When BiCs2Na (space group Cmcm, no. 63) is calculated with PBE, the magnetic moment is 0.00 μB/atom.
We ran r²SCAN+rVV10 on Pd2I2BrCl (space group P1) and found that its mass density is 5.78 g/cm3, its decomposition energy (negative if stable) is 32 meV/atom and its atomisation energy per atom is 2.82 eV/atom.
When B2NbOsTi (space group Pnnm, no. 58) is calculated with r2SCAN, the cell volume per atom is 11.5 A^3/atom.
When ordered Hg0.2Cd0.8O (space group C2, no. 5) is calculated with r2SCAN, the magnetic moment is 0.00 μB/atom.
When CFe2Si2Th2 (space group C2/m, no. 12) is calculated with r2SCAN, the magnetic moment is 0.00 μB/atom.
We ran r²SCAN+U on AlLi4O6Sb (space group C2, no. 5) and found that its magnetic moment is 0.00 μB/atom.
When As2CrK2Mn (space group Pccm, no. 49) is calculated with r2SCAN, the maximum local moment m_max is 4.02 μB, the magnetization is 0.00 T, the modulus of the electron spin polarization P(E_F) is 0.0 % and the energy advantage of parallel spin alignment over the best alternative arrangement is -175 meV per magnetic atom.
We ran r2SCAN on BiCuF6 (space group R-3, no. 148) and found that its maximum local moment m_max is 1.20 μB, its magnetization is 0.00 T and its energy advantage of parallel spin alignment over the best alternative arrangement is -10 meV per magnetic atom.
We ran r²SCAN+D3 on antimony trifluoride (SbF3) (space group R3m, no. 160) and found that its formation energy per atom is -2.48 eV/atom. When SbF3 (Ama2) is measured, the formation enthalpy is -909 kJ/mol (298 K).
We ran r2SCAN on DyNbRh6 (space group Fm-3m, no. 225) and found that its mass density is 11.94 g/cm3 and its N(E_F) is 0.595 per eV per atom.
We ran r²SCAN+rVV10 on AuCsO (space group I4/mmm, no. 139) and found that its mass density is 7.35 g/cm3, its decomposition energy (negative if stable) is -48 meV/atom and its atomisation energy per atom is 3.43 eV/atom. When AuCsO (tetragonal, KAgO type, I-4) is measured, the density is 7.26 g/cm³ (directly measured density).
We ran r2SCAN on BaLuScO4 (space group C2/m) and found that its magnetic moment is 0.00 μB/atom.
We ran r2SCAN on IrLuRuSn (space group F-43m, no. 216) and found that its magnetic moment is 0.00 μB/atom.
When BeLaSi (space group I4_1md, no. 109) is calculated with r2SCAN, the formation energy per atom is -0.57 eV/atom.
When vanadium tetrafluoride (VF4) (space group P2_1/c, no. 14) is calculated with r²SCAN+rVV10, the cell volume per atom is 12.1 A^3/atom. In experiments on it, the volume is 12.83 Å³/atom (diffraction).
We ran DD-RSH-CAM with spin-orbit coupling on CClN3Sr3 (space group P3m1, no. 156) and found that its calculated smallest vertical gap relative to the band gap E_g, both from DD-RSH-CAM is 0.28 eV.
We ran HSE06 on BiOsSe (space group P2_1/c, no. 14) and found that its calculated smallest direct band-gap energy E_g,dir is 1.44 eV.
When AgCuS4 (space group P2_1/c, no. 14) is calculated with PBE, the magnetic moment is 0.00 μB/atom.
We ran r²SCAN+U on Rb2LiMoF6 (space group Fm-3m) and found that its mass density is 4.44 g/cm3 and its decomposition energy (negative if stable) is -23 meV/atom.
When L21 AlFe2Mn is calculated with PBE, the cell volume per atom is 11.4 A^3/atom.
When Mg4O13S3 (space group P-43m, no. 215) is calculated with HSE06, the calculated electronic band gap is 6.84 eV.
When F6Hg2Pb (space group I4/mmm, no. 139) is calculated with r²SCAN+rVV10, the cell volume per atom is 14.9 A^3/atom.
When AlLaN2 (space group P4/nmm, no. 129) is calculated with r²SCAN+rVV10, the cell volume per atom is 13.1 A^3/atom.
When V2B2C (space group R-3m) (compare: mixture) is calculated with PBE, the DFT-PBE atomic volume is 8.35 A^3/atom and the GGA-PBE formation energy E_form is -0.585 eV/atom.
We ran r2SCAN on HgBrF (space group Pnma) and found that its mass density is 6.68 g/cm3, its decomposition energy (negative if stable) is 13 meV/atom and its atomisation energy per atom is 1.95 eV/atom.
When C4H8S2 (space group P-1, no. 2) is calculated with r²SCAN+rVV10, the magnetic moment is 0.00 μB/atom.
When Ac3AlO6 (space group Cmc2_1, no. 36) is calculated with HSE06, the calculated smallest direct band-gap energy E_g,dir is 5.18 eV, the mass density is 7.85 g/cm3 and the decomposition energy (negative if stable) is 16 meV/atom.
When CrLiN2 (space group I-42d, no. 122) is calculated with r2SCAN, the mass density is 3.31 g/cm3, the decomposition energy (negative if stable) is 128 meV/atom, the atomisation energy per atom is 4.26 eV/atom and the N(E_F) is 0.23 per eV per atom.
We ran r²SCAN+rVV10 on KAgPdBr6 (space group P21) and found that its cell volume per atom is 27.8 A^3/atom.
When Fe2La3Mn3O12 (space group P1, no. 1) is calculated with r2SCAN, the magnetic moment is 0.60 μB/atom.
When Fe2S4Sr (space group I4/m, no. 87) is calculated with r2SCAN, the maximum local moment m_max is 3.22 μB and the magnetization is 0.00 T.
When Br3Cu2Rb (space group Cmcm, no. 63) is calculated with HSEsol, the calculated electronic band gap is 3.26 eV.